First-principles data

orthorhombic IrCu3Al2 (Cmmm, no. 65)
functional: LDA (VWN)
computed electronic band gap: 0.0 eV

tetragonal HfCl4 (I41/amd, no. 141)
functional: GGA-PBEsol
static relative permittivity: 15

tetragonal Al4AsS3 (I4/mmm, no. 139)
functional: GGA-PBEsol
enthalpy of formation: -0.6 eV/atom

orthorhombic CaNi2PtAl2 (Cmmm, no. 65)
functional: MACE-MPA-0 (machine-learned potential)
average volume per atom: 16 Å3/atom

monoclinic BaPb2V6O18 (C2, no. 5)
functional: HSE
enthalpy of formation: -2.4 eV/atom

trigonal BaPtWO6 (P312, no. 149)
functional: r²SCAN
static relative permittivity: 14

trigonal KLiZnO2 (P3m1, no. 156)
functional: GGA-PBEsol
average volume per atom: 13 Å3/atom

trigonal Al6P3AsSb2 (P3m1, no. 156)
functional: PET-MAD-S 1.6 (machine-learned potential)
frequency of the lowest Γ-point optical mode (negative values denote imaginary frequencies): 42.61 cm^-1
average lattice thermal conductivity at 300 K: 24.80 W m⁻¹ K⁻¹
in-plane (⊥ c) lattice thermal conductivity at 300 K: 31.52 W m⁻¹ K⁻¹
lattice contribution to the c-axis thermal conductivity at 300 K: 11.37 W m⁻¹ K⁻¹
directionally averaged lattice thermal conductivity at 300 K without isotope scattering: 24.97 W m⁻¹ K⁻¹

rhombohedral Sc4In2AlN7 (R3m, no. 160)
functional: BEEF-vdW
remark: doubtful: it includes the strain energy of another functional's geometry
enthalpy of formation: -1.1 eV/atom

orthorhombic Ru2CuAl3 (Cmmm, no. 65)
functional: r²SCAN
cell length a: 4.126 Å
b-axis lattice constant: 12.50 Å
lattice parameter c: 3.050 Å
crystal density: 7.319 g/cm³
mean nearest-neighbour (NN) spacing: 2.537 Å

tetragonal BaS2 (I4/mcm, no. 140), (001) plane strained biaxially by +1.5%, remaining dimensions unchanged
functional: vdW-DF2
energy relative to the unstrained structure: 3.882 meV/atom
mean in-plane stress (negative in compression): 1.458 GPa

TiMo3S2Se6 (P3m1), -1.5% biaxial strain in the (0001) plane
functional: r2SCAN+D3(BJ)
average DOS within approximately ±0.4 eV of the Fermi level: 0.129 states/eV per atom
energy relative to the unstrained structure: 6.561 meV/atom
mean in-plane stress (negative in compression): -3.583 GPa

monoclinic MgCu2SnTe3Se (Cm, no. 8)
functional: r²SCAN
enthalpy of formation: -0.4 eV/atom

NbMoPt6 (P-6m2)
functional: WC
average DOS within approximately ±0.4 eV of the Fermi level: 0.685 states/eV per atom

cubic Ta3Ga (Pm-3n, no. 223)
functional: GGA-PBEsol
bulk modulus: 194 GPa

Ti3CuN2 (P63/mmc), on the lattice of Ti3ZnN2
functional: r²SCAN
average DOS within approximately ±0.4 eV of the Fermi level: 0.607 states/eV per atom

trigonal ordered AlP0.5As0.5 (P3m1, no. 156)
functional: GFN1-xTB (tight binding)
frequency of the lowest Γ-point optical mode (negative values denote imaginary frequencies): 39.90 cm^-1

orthorhombic NiAsTe (Pmn21, no. 31)
functional: GGA-PBEsol
remark: without LO-TO splitting
highest phonon wavenumber at q = 0 (without LO–TO splitting): 244 cm^-1

hexagonal Be5Hf (P6/mmm, no. 191)
functional: r²SCAN
basal-plane resistivity due to electron-phonon scattering at 300 K: 26.85 μΩ·cm
c-axis electron-phonon resistivity at 300 K: 27.51 μΩ·cm
λep: 0.457
electronic MFP λe (T = 300 K): 9.409 nm

trigonal BaLaPd2Ga2 (P-3m1, no. 164)
functional: HSE
computed electronic band gap: 0.0 eV

rhombohedral MgBiO3 (R-3, no. 148), (10-10) plane strained biaxially by +2%, remaining dimensions unchanged
functional: HSE
mean nearest-neighbour (NN) spacing: 2.103 Å
shortest Bi–neighbor distance in the first coordination shell: 2.127 Å
distance from bismuth to the furthest atom in its first coordination sphere: 2.378 Å

orthorhombic Ni5Al (Cmmm, no. 65), -1.5% [001] uniaxial strain
functional: EAM (force field)
average volume per atom: 11 Å3/atom

monoclinic Ba3Mg2As4 (C2/m, no. 12)
functional: SOGGA
computed electronic band gap: 0.0 eV

tetragonal CuPN2 (I-42d, no. 122)
functional: BLYP
enthalpy of formation: -0.1 eV/atom

hexagonal MgCu6In (P-6m2, no. 187)
functional: DFT-LDA
average DOS within approximately ±0.2 eV of the Fermi level: 0.308 states/eV per atom

tetragonal Sc3ZrCu2 (P4/mmm, no. 123), +2.4% (001) biaxial strain
functional: AM05
average DOS within approximately ±0.2 eV of the Fermi level: 0.916 states/eV per atom
mean in-plane stress (negative in compression): 3.103 GPa

orthorhombic Sb2Se3, -2% (100) biaxial strain
functional: rVV10
remark: without LO-TO splitting
highest phonon wavenumber at q = 0 (without LO–TO splitting): 206 cm^-1
lab value: unstrained Sb2Se3 (orthorhombic Pbnm, Pnma): highest zone-centre phonon 213.3 cm⁻¹ (single crystal, Raman spectroscopy)

TaMoW2 (Fm-3m)
functional: HSEsol
average DOS within approximately ±0.2 eV of the Fermi level: 0.309 states/eV per atom

tetragonal MgTi2Cu3 (P4/mmm, no. 123)
functional: EAM (force field)
remark: doubtful: it relaxed to a cell whose proportions differ from the given one's by over 8%
stiffness matrix element C44: 59.16 GPa
ν (Hill average): 0.373
longitudinal sound speed in the polycrystalline material: 4.846 km s⁻¹
polycrystalline transverse sound velocity: 2.182 km s⁻¹
Debye characteristic temperature from elastic data: 291.4 K

cubic Pb3SnO (Pm-3m, no. 221), constrained to the Ca3SnO lattice
functional: r²SCAN
mean nearest-neighbour (NN) spacing: 2.608 Å
mean bond length between the Pb site and its 2 nearest neighbours: 2.409 Å

CuBSSe (I212121)
functional: r²SCAN
crystal density: 4.995 g/cm³
mean nearest-neighbour (NN) spacing: 2.067 Å
cell length a: 5.033 Å
b-axis lattice constant: 5.236 Å
lattice parameter c: 9.354 Å
mean bond length between the B site and its 4 nearest neighbours: 2.017 Å

Sc2InGa3N6 (P-3m1)
functional: PET-OMAD-S+D3(BJ) (machine-learned potential)
arithmetic mean of the Voigt and Reuss shear moduli: 112.6 GPa
Hill Young's modulus EH: 287.7 GPa
stiffness matrix element C11: 414.6 GPa
stiffness matrix element C12: 145.3 GPa
stiffness matrix element C13: 102.4 GPa
stiffness matrix element C33: 412.4 GPa